LDA predicts that Ta2Ni5Pd5 [#47] has a calculated energy band gap of 0.00 eV.
HSE03 predicts that HfNbS4 [#164] (using the HfNbSe4 cell parameters) has a calculated energy band gap of 0.00 eV.
evGW0@r²SCAN predicts that CaGe2O5 [P-1] has a calculated energy band gap of 5.44 eV.
DD-r²SCANH gives Cs2KMoBr6 [#225] a calculated energy band gap of 5.12 eV.
HSE12s gives LuHI2 [#194] a calculated energy band gap of 3.69 eV.
AM05 gives ScCo5 [P6/mmm] a calculated energy band gap of 0.00 eV.
HSE gives MgIn7La4Pt2Li2 [#1] ((001) biaxial strain, ε = -0.5%) a calculated energy band gap of 0.00 eV.
WC predicts that LaY5Bi6 [#12] ([100] axis strained uniaxially by -2.4%) has a calculated energy band gap of 0.00 eV.
HSE12s predicts that wurtzite InSb [P63mc] has a calculated energy band gap of 0.34 eV. Measurements on InSb (F-43m) find a band gap of 0.16 eV.
HSE predicts that AuAl3In2Se8 [P-4] has a calculated energy band gap of 1.40 eV.
PBEsol+DMFT gives Ba2HfNbO6 [#225] (+3% (111) biaxial strain, out-of-plane dimension fixed) a calculated energy band gap of 0.00 eV.
B3LYP gives Hg3Zn3Se4Te2 [P3m1] (+3% biaxial strain in the (0001) plane) (remark: doubtful: the k-mesh, or the interpolation on it, may be too coarse) a calculated energy band gap of 0.40 eV.
HSE predicts that Sr3Fe2SnS9 [P-3m1] has a calculated energy band gap of 0.00 eV.
HSE gives carbon diselenide [#194] (under 4 GPa pressure) a calculated energy band gap of 0.00 eV.
rMS-RPBEl gives LuRuZn4 [#216] a calculated energy band gap of 0.00 eV.
r²SCAN0 gives CO2 [Pbcn] (at 6 GPa) a calculated energy band gap of 9.80 eV.